First-principles data

Within HSE06 hybrid DFT, orthorhombic SrCaPCl (Pmmm) (lattice parameters set to SrCaPBr values) is found to have a theoretical bandgap of 0.9 eV.

monoclinic VCl₂ (C2/m) (-3% isotropic strain within the (001) plane) was studied in PBE+D3(BJ), where its volume per atom equals 19 Å³ per atom.

Within r2SCAN meta-GGA, orthorhombic Pb₄Zr₂Sb₂O₁₃ (Imm2) is found to have a volume per atom of 15 Å³ per atom.

Within GGA-PBE, ScCu2InO4 (P2/m) (-0.5% biaxial strain in the (001) plane) is found to have a theoretical minimum direct energy gap of 1.302 eV.

Within PET-MAD-S 1.6 (machine-learned potential), rock-salt VC (Fm-3m) is found to have a volume per atom of 9 Å³ per atom. In the lab, VC (Fm-3m) shows a volume of 9.14 Å³/atom (diffraction).

Within GGA-PBEsol, rhombohedral LaFeO₃ (R3̄c) (spin-polarized, FM) is found to have a volume per atom of 11 Å³ per atom. In experiments on LaFeO3 (Pnma), the volume is 12.11 Å³/atom (diffraction).

tetragonal SnZrO₃ (P4mm) was studied in r2SCAN meta-GGA, where its electron effective mass equals 0.34 mₑ.

Within PET-OMat-S (machine-learned potential), trigonal GaB₂N₂Sb (P3m1) is found to have a wavenumber of the lowest-lying optical phonon at the Brillouin zone centre (negative if imaginary) of 101.1 cm^-1.

tetragonal Sr₂BiNbO₆ (I4/m) (P = 7.5 GPa) was studied in mBJ, where its theoretical minimum direct energy gap equals 2.520 eV.

trigonal Mo₃ReS₄Se₄ (P3m1) (+2% biaxial strain in (0001), no Poisson relaxation) was studied in RPBE (remark: doubtful), where its density of states N(E) averaged over approximately EF ± 0.4 eV equals 0.291 states/eV per atom.

Within WC, cubic Nb₆AlSb (Pm3̄) is found to have a density of states N(E) averaged over approximately EF ± 0.2 eV of 1.387 states/eV per atom.

An ultrathin sheet of BiAsSe₂Te (biaxial strain ε∥ = -1%) was studied in DFT-LDA (remark: doubtful), where its electron affinity equals 5.2 eV.

orthorhombic ZnMn₂Ti₂O₈ (Cmce) was studied in PBE+U, where its volume per atom equals 12 Å³ per atom.

orthorhombic RuAgCuIn (Pmmm) was studied in GGA-PBEsol, where its density of states N(E) averaged over approximately EF ± 0.2 eV equals 0.741 states/eV per atom and its average Fermi velocity equals 3.356 10⁵ m/s.

monoclinic SrHfNi₄Si₄ (C2/m) was studied in GGA-PBEsol, where its ΔHf equals -0.7 eV per atom.

SnGe2STe2 (Cm) (+2% uniaxial strain along [010]) was studied in HSE06@PBE, where its theoretical minimum direct energy gap equals 0.946 eV.

cubic Cs₂PtAuO₆ (Fm3̄m) (P = 15 GPa) was studied in r2SCAN meta-GGA, where its density of states N(E) averaged over approximately EF ± 0.2 eV equals 0.966 states/eV per atom.

tetragonal Si₃C (P4̄m2) (+2.4% isotropic strain within the (001) plane) was studied in GFN1-xTB (tight binding), where its volume per atom equals 16 Å³ per atom.

monoclinic Al₆N₅P (Cm) was studied in MACE-MPA-0 (machine-learned potential), where its ΔHf equals -1.2 eV per atom.

B2 PtTi (Pm-3m) was studied in PET-OMat-S (machine-learned potential), where its ΔHf equals -0.8 eV per atom.

An ultrathin sheet of SnGeSeTe (+1.6% in-plane uniaxial strain perpendicular to the shortest lattice vector) was studied in DFT-LDA, where its length of lattice vector a equals 4.111 Å, its unit-cell parameter b equals 4.540 Å, its average distance from each atom to its closest neighbor equals 2.677 Å, its vertical distance between the top and bottom atoms equals 2.787 Å, its smallest first-neighbour distance of selenium equals 2.658 Å and its distance from Se to its farthest first-shell neighbor equals 2.663 Å.

trigonal ZrNbSn₂S₄Se₄ (P3m1) was studied in rev-vdW-DF2, where its calculated density equals 5.050 g/cm3, its average distance from each atom to its closest neighbor equals 2.627 Å, its length of lattice vector a equals 3.683 Å, its cell parameter along the c axis equals 24.23 Å and its mean Nb-site bond distance (CN = 6) equals 2.547 Å.

Within DFT-LDA, Ga6P4SbAs (Pm) (-3.6% biaxial strain in the (001) plane, other dimensions held) is found to have a directional harmonic mean hole mass ⟨1/mh*⟩⁻¹ of 0.191 mₑ.

gamma-Si3N4 (Fd-3m) (+0.8% biaxial strain in the (110) plane) was studied in GGA-PBEsol (remark: doubtful), where its directional harmonic mean hole mass ⟨1/mh*⟩⁻¹ equals 0.764 mₑ.